Mg$_6$In$_8$Ga (space group R$\bar{3}$) | PET-MAD-S 1.6 (machine-learned potential) | minimum optical phonon frequency ω$_{min}$ at the Γ point (imaginary modes negative) 35.79 cm^-1
Ta$_2$Nb$_4$As$_3$P$_3$ (space group P1), Zr incorporated on the Nb sublattice (Zr$_{\mathrm{Nb}}$) (site 3 of 4), substituted fraction x = 1/16 | HSE06 | density of electronic states g(E) within roughly 0.4 eV on either side of the Fermi level 0.189 states/eV per atom
WRh$_4$Pt$_4$ (space group I4/mmm), (100) face, 8.2 Å slab | PBEsol | WF 5.3 eV
BaDy$_2$NiO$_5$ (space group Immm), (100) face, 5.6 Å slab | PBEsol | largest single-site spin moment (m$_{max}$) 4.946 μ_B
RaMn2Bi2 (space group I4/mmm), neutral Bi vacancy, 25-atom cell | PBEsol | mean outward relaxation of the nearest neighbours around the defect -0.440 Å | maximum host-atom displacement 0.450 Å
Zr6VSb2 (space group P31m), neutral Zr vacancy (11-fold site), 27-atom cell | PBEsol | density of electronic states g(E) within roughly 0.4 eV on either side of the Fermi level 0.957 states/eV per atom
Ru$_3$Sn$_7$ (space group Im$\bar{3}$m), Bi incorporated on the Sn sublattice (Bi$_{\mathrm{Sn}}$) (7-fold site), substituted fraction x = 1/28 | HSE06 (remark: doubtful: it includes the strain energy of another functional's geometry) | substitutional energy 0.3 eV
Zr$_2$Ge (space group P31m) | AM05 | density of electronic states g(E) within roughly 0.4 eV on either side of the Fermi level 0.790 states/eV per atom
chalcopyrite silver gallium selenide, Fe incorporated on the Ga sublattice (Fe$_{\mathrm{Ga}}$), 10% Fe-doped | HSE06 | cell length a 6.020 Å | lattice parameter c 11.08 Å | mean distance between the dopant and its 4 nearest neighbours 2.414 Å | volume change per atom -0.107 %
NbWMoS$_6$ (space group P3m1), neutral S self-interstitial (S$_{\mathrm{i}}$), supercell of 36 atoms | SOGGA (remark: doubtful: the cell, or its vacuum, may be too small for this result) | density of electronic states g(E) within roughly 0.4 eV on either side of the Fermi level 0.307 states/eV per atom
HfTiSi, (101)-cut slab, slab thickness of about 10 Å, indexed in the ordered cell, Ti atoms nearest the surface replaced with V | PBEsol | theoretical band-gap energy 0.0 eV
Zr3CuAl3Ge2 (space group P-62m), neutral Ge vacancy, 27-atom cell | r2SCAN | density of electronic states g(E) within roughly 0.4 eV on either side of the Fermi level 0.498 states/eV per atom
Li$_4$TeO$_5$ (space group P$\bar{1}$), F incorporated on the O sublattice (F$_{\mathrm{O}}$) (site 5 of 5), substituted fraction x = 1/20 | r2SCAN | net magnetic moment of the simulation cell (spin only) 1 μ_B | largest single-site spin moment (m$_{max}$) 0.200 μ_B
AgCd2GaTe4 (space group Pm) | vdW-DF2 | atomic volume 38 Å³/atom
Zr$_2$AuAg (space group P4mm), (110) face, 7.4 Å slab | BEEF-vdW | density of electronic states g(E) within roughly 0.2 eV on either side of the Fermi level 0.968 states/eV per atom
InAl2GaBP5 (space group Cm) | r2SCAN (remark: doubtful: it includes the strain energy of another functional's geometry) | E$_f$ -0.4 eV atom⁻¹
gamma′-TaCo$_3$, Al incorporated on the Co sublattice (Al$_{\mathrm{Co}}$), substituted fraction x = 1/24 | HSE12 | density of electronic states g(E) within roughly 0.4 eV on either side of the Fermi level 0.261 states/eV per atom
Sc$_3$Ru$_2$Co (space group P4/mmm) | HSE06 (remark: doubtful: it includes the strain energy of another functional's geometry) | E$_f$ -0.6 eV atom⁻¹
VTc (space group Pm$\bar{3}$m) | r2SCAN | atomic volume 14 Å³/atom; vs observed: volume 13.77 Å³/atom (diffraction)
LiPbBr$_3$ (space group P2$_1$/m), Na incorporated on the Li sublattice (Na$_{\mathrm{Li}}$), substituted fraction x = 1/6 | HSE06 | theoretical widest gap in the density of states around E$_F$ 3.882 eV | theoretical gap between the highest occupied and lowest unoccupied levels 3.882 eV
CsCuF$_3$ (space group P4/mbm) | r2SCAN (remark: doubtful) | density of electronic states g(E) within roughly 0.2 eV on either side of the Fermi level 0.221 states/eV per atom
Ba2YHfO6 (space group Fm-3m), neutral O vacancy, 40-atom cell | PBEsol | density of electronic states g(E) within roughly 0.4 eV on either side of the Fermi level 0.598 states/eV per atom
Y2Ni4ZnAs3 (space group P-4m2), neutral As vacancy (4-fold site), 30-atom cell | PBEsol | density of electronic states g(E) within roughly 0.4 eV on either side of the Fermi level 0.635 states/eV per atom
stannite-type CZTS, Hg incorporated on the Cu sublattice (Hg$_{\mathrm{Cu}}$), substituted fraction x = 1/8 | PBEsol | substitutional energy 1.2 eV